At the BEEF-vdW level, hexagonal aluminum diboride [P6/mmm, #191] shows a calculated bandgap of 0.00 eV.

According to HSE12s, CuSnSb [Pmn21] has a calculated bandgap of 0.00 eV.

At the hybrid DFT (HSE06) level, MgSc3FeCo [I4/mmm] shows a calculated bandgap of 0.00 eV.

According to DFT (PBEsol), MgHgZn2Te4 [P3m1] has a calculated bandgap of 0.51 eV.

According to hybrid DFT (HSE06), rhombohedral PbSi₃Ge₄ [R3m, #160] (-2.25% biaxial strain parallel to (0001), zero out-of-plane strain) has a calculated bandgap of 0.00 eV.

At the DFT (PBEsol) level, tetragonal ordered Fe₃Al₀.₅Ga₀.₅Si₂ [I4/mmm, #139] ([001] axis strained by +3%, remaining dimensions unchanged) shows a calculated bandgap of 0.00 eV.

According to DD-r²SCANH, orthorhombic ordered Mg₀.₇₅Zn₀.₂₅O [Cmmm, #65] has a calculated bandgap of 6.82 eV.

According to GW (G₀W₀@HSE06), triclinic manganese orthovanadate [P1̄, #2] (keeping the Zn₃V₂O₈ lattice) has a calculated bandgap of 2.55 eV.

According to TASK, tetragonal Ti₃Pt₃Ge₂Sn [I4̄m2, #119] has a calculated bandgap of 1.12 eV.

At the HLE17 level, monoclinic Ag₂ZnSiSSe₃ [Cm, #8] (under biaxial strain of -1.6% in the (100) plane) shows a calculated bandgap of 1.39 eV.

According to r²SCAN+rVV10, orthorhombic copper germanate (under biaxial strain of +1% in the (001) plane) (remark: not the ground state) has a calculated bandgap of 0.96 eV. Measurements on unstrained CuGeO3 (orthorhombic chain germanate, Pmma) find a band gap of 3.5 eV (optical absorption).

According to DFT (r2SCAN), trigonal ScPd₂AgGa₂ [P3̄m1, #164] has a calculated bandgap of 0.00 eV.

According to hybrid DFT (HSE06), monoclinic ordered Mg₀.₅Hg₀.₅S₀.₅Se₀.₂₅Te₀.₂₅ [Cm, #8] has a calculated bandgap of 0.91 eV.

At the r²SCAN+D3(BJ) level, trigonal strontium nitride hydride [P3̄m1, #164] (keeping the Ba₂NH lattice) shows a calculated bandgap of 1.97 eV.

According to r²SCAN+D3(BJ), rhombohedral TaS₂H [R3m, #160] has a calculated bandgap of 2.24 eV.

According to LAK, orthorhombic ordered W₀.₅Mo₀.₅Ru₂Ir [Amm2, #38] has a calculated bandgap of 0.00 eV.

At the N12-SX level, monoclinic Mg₃Zn₃S₂Te₃Se [Cm, #8] shows a calculated bandgap of 2.58 eV.

According to DFT (PBEsol), HfSnO4 [I41/amd] has a calculated bandgap of 2.43 eV.

At the r²SCANh level, trigonal BaCa₂P₂ [P3̄m1, #164] shows a calculated bandgap of 2.31 eV.

At the r²SCAN+D3(BJ) level, tetragonal BaHN [I4mm, #107] shows a calculated bandgap of 2.00 eV.

At the DFT-LDA level, monoclinic ordered Sn₀.₂Si₀.₄Ge₀.₄ [Cm, #8] shows a calculated bandgap of 0.17 eV.

At the DFT (r2SCAN) level, AgCuGa2O4 [P-6m2] (at 4.5 GPa) shows a calculated bandgap of 0.72 eV.

According to optB86b-vdW, orthorhombic Y₂Rh₂In [Immm, #71] has a calculated bandgap of 0.00 eV.

At the mBEEF level, tetragonal ordered CdSn₀.₅Si₀.₅P₂ [I4̄, #82] shows a calculated bandgap of 1.68 eV.